PET-OMat-S (machine-learned potential) gives Cs3SO4H in P-43m (-1% strain applied along the [111] axis) a volume per atom of 24.6 A^3/atom.
HSEsol predicts that hexagonal WC in P-6m2 (+1.5% biaxial strain in the (11-20) plane) has a volume per atom of 10.4 A^3/atom. As measured, unstrained WC (P-6m2) has a volume of 10.38 Å³/atom (300 K, diffraction).
r2SCAN predicts that GdCu2Al3 in P6/mmm has a volume per atom of 16.6 A^3/atom.
r2SCAN gives TiGeO4 in Cm a volume per atom of 11.4 A^3/atom.
PBEsol gives CoIn2SiO6 in R3 a volume per atom of 10.5 A^3/atom.
r2SCAN gives CrCo5 in P4/mmm (remark: doubtful) a volume per atom of 10.9 A^3/atom.
PBEsol predicts that Al2GaP2As in Imm2 has a volume per atom of 21.2 A^3/atom.
rMS-RPBEl gives Fe2NiZnC in P4/mmm (parallel magnetic moments) (remark: doubtful) a volume per atom of 10.9 A^3/atom.
OFR2 gives BaCa2NP in P4/mmm (at 3 GPa) a volume per atom of 22.9 A^3/atom.
PET-OMat-S+D3(BJ) (machine-learned potential) gives HgN3 in P21/c a volume per atom of 17.0 A^3/atom.
AM05 gives Rh in Fm-3m (+1% biaxial strain in the (110) plane) a volume per atom of 13.6 A^3/atom. When unstrained Rh (Fm-3m) is measured, the volume is 13.75 Å³/atom (diffraction).
LDA gives Ga3Sn5 in Pmmm a volume per atom of 23.0 A^3/atom.
OFR2 gives VCu3 in Fm-3m a volume per atom of 11.8 A^3/atom.
PBEsol gives Mg2Zn2S3Te in R3m a volume per atom of 23.1 A^3/atom.
r2SCAN+rVV10 gives IrNiCu3Al5 in P4mm a volume per atom of 12.7 A^3/atom.
PBEsol gives Nb2P3 in C2/m a volume per atom of 16.9 A^3/atom.
SevenNet-0 (machine-learned potential) gives Ba6Ni5O15 in R32 a volume per atom of 14.4 A^3/atom.
LDA predicts that ScSiO in R-3m has a volume per atom of 14.0 A^3/atom.
r2SCAN predicts that BeP2 in P21/c has a volume per atom of 16.2 A^3/atom.
optB88-vdW gives IrAu7 in Fm-3m a volume per atom of 17.5 A^3/atom.
GAM gives KYbBr3 in Pm-3m (+0.75% equibiaxial strain in (111)) a volume per atom of 37.6 A^3/atom.
PBEsol predicts that Zr8Cr in I4/mmm has a volume per atom of 20.8 A^3/atom.
PBEsol predicts that Ag2CuF4 in Cmce has a volume per atom of 15.1 A^3/atom.
MACE-MPA-0 (machine-learned potential) gives Hf2ZnNi3Al2 in P3m1 a volume per atom of 15.0 A^3/atom.
PBEsol predicts that B2PN in I-42d has a volume per atom of 8.5 A^3/atom.
SevenNet-0 (machine-learned potential) gives MnFeCo20Ni2 in Amm2 a volume per atom of 10.7 A^3/atom.
PBEsol predicts that Mn3Fe3PdNi in Cmcm (at 3 GPa) has a volume per atom of 11.7 A^3/atom.
r2SCAN+rVV10 gives Hf2TaMoS8 in P3m1 a volume per atom of 20.4 A^3/atom.
SevenNet-l3i5 (machine-learned potential) predicts that Cu2C2N2SeS in P3m1 has a volume per atom of 18.8 A^3/atom.
SevenNet-l3i5+D3(BJ) (machine-learned potential) predicts that TaNO2F6 in C2/m (remark: doubtful: it relaxed to a cell whose proportions differ from the given one's by over 8%) has a volume per atom of 15.4 A^3/atom.
PET-OMAD-S (machine-learned potential) gives MgCdGe in F-43m (+1.5% strain applied along the [111] axis) a volume per atom of 21.8 A^3/atom.
MACE-MPA-0 (machine-learned potential) gives MgGaF5 in C2/c (-2.4% equibiaxial strain in (100)) a volume per atom of 11.9 A^3/atom.